formula & space group & case & experiment & functional & remark & result \\
\hline
B1 indium phosphide & - & germanium dopant on a phosphorus site, on 1 of 16 sublattice sites & - & PBEsol & - & ΔE$_{sub}$ 0.55 eV \\
TiRhCu$_2$ (100) & I4/mmm & 3.6 Å thick layer & - & WC & - & surface formation energy 2.39 J/m² \\
wurtzite-stannite Ag$_2$HgSnSe$_4$ & - & vanadium dopant on a tin site, on 1 of 4 sublattice sites & - & r2SCAN & - & total spin moment per cell 0.998 μB; highest spin moment of any atom 1.220 μB \\
rutile-type silica & - & zinc dopant on a silicon site, on 1 of 8 sublattice sites & undoped SiO2 (P42/mnm): optical gap 8.75 eV (single crystal, 290 K, optical absorption threshold) & HSE06 & doubtful: a missing or small moment may come from starting with too little spin, or none & calculated largest gap near E$_F$ 7.092 eV; calculated occupied-unoccupied gap 0.000 eV \\
tin arsenide (SnAs) & I4mm & (100) face, 7.9 Å thick layer & - & WC & - & vacuum work function 4.48 eV \\
Hf$_2$Ge & I4/mcm & lanthanum dopant on a hafnium site, on 1 of 16 sublattice sites & - & WC & - & electronic DOS in a window of about ±0.4 eV centered on the Fermi energy 0.528 states/eV per atom \\
NbRuP & Pnma & (001) surface, 14.3 Å film & - & r²SCAN+D3(BJ)-ATM & - & electronic DOS in a window of about ±0.2 eV centered on the Fermi energy 0.519 states/eV per atom \\
CaMg$_6$Zn$_6$ (10$\bar{1}$1) & P6/mmm & 4.2 Å thick layer & - & r2SCAN & - & surface formation energy 0.92 J/m² \\
MgGa5 & C2/m & - & - & MACE-MPA-0 (machine-learned potential) & - & V/N 18.8 Å^3/atom \\
Ba5CrN5 & C2/m & - & - & optPBE-vdW & - & calculated largest gap near E$_F$ 0.345 eV; calculated occupied-unoccupied gap 0.132 eV \\
Ru$_3$CoNiAl$_5$ (110) & P4mm & 8.3 Å thick layer & - & HSE06 & doubtful: it includes the strain energy of another functional's geometry & surface formation energy 2.38 J/m² \\
Ca$_2$Cu$_4$ZnGa$_3$ & P$\bar{4}$m2 & - & - & r²SCAN+D4 & - & electronic DOS in a window of about ±0.4 eV centered on the Fermi energy 0.443 states/eV per atom \\
MnIr$_3$ (11$\bar{2}$0) & P$\bar{6}$m2 & 4.0 Å thick layer & - & r2SCAN & - & electronic DOS in a window of about ±0.2 eV centered on the Fermi energy 1.170 states/eV per atom; near-E$_F$ spin polarization 14.46 %; highest spin moment of any atom 3.119 μB \\
SbTe & P$\bar{3}$m1 & sulfur dopant on a tellurium site (site 2 of 3), on 1 of 24 sublattice sites & - & optB88-vdW & doubtful & ΔE$_{sub}$ -0.24 eV \\
Ta3NbB4 & Pm-3m & - & - & PBEsol+DMFT & - & maximum long-time d-shell magnetic moment in the paramagnetic phase 0.065 μB; largest equal-time local magnetic moment of any d shell 1.636 μB; quasiparticle mass enhancement 1.012 \\
BeZn$_3$S$_4$ & P$\bar{4}$3m & aluminum dopant on a zinc site, on 1 of 12 sublattice sites & - & r2SCAN & - & length of lattice vector a 5.258 angstrom; average distance from the dopant site to its 4 nearest neighbors 2.279 angstrom; relative change in mean atomic volume -0.066 % \\
Ta4Mo & R-3m & (0001) surface, 4.7 Å film & - & HSE06 & doubtful: it includes the strain energy of another functional's geometry & surface formation energy 3.43 J/m² \\
Nb2WMo & - & (110) film, about 9 Å thick, with Cr for the outermost Mo & - & r2SCAN & doubtful & vacuum work function 4.45 eV \\
Hf$_2$ZrNi$_2$Si$_3$ & C2/m & palladium dopant on a nickel site (site 1 of 2), on 1 of 12 sublattice sites & - & vdW-DF2 & - & electronic DOS in a window of about ±0.4 eV centered on the Fermi energy 0.519 states/eV per atom \\
FeCo$_3$Pd$_2$ (11$\bar{2}$0) & P$\bar{3}$m1 & 7.8 Å thick layer & - & r2SCAN & - & magnetic moment per atom 1.60 μ_B/atom \\
ordered Al$_4$P$_{2.5}$As$_{0.5}$Bi & Pm & - & - & LC-ωPBE & - & calculated band gap E$_g$ 4.71 eV \\
InAlSe2 & I4/mcm & (100) surface, 4.1 Å film & - & HSE12 & - & calculated minimum direct energy gap 0.630 eV \\
face-centered cubic aluminum & - & - & volume 16.60 Å³/atom (diffraction) & PET-OMAD-S (machine-learned potential) & - & V/N 16.2 Å^3/atom \\
gallium vanadate (GaVO$_4$) & Cmcm & (110) face, 13.8 Å thick layer & - & SOGGA & doubtful: it includes the strain energy of another functional's geometry & surface formation energy 2.08 J/m² \\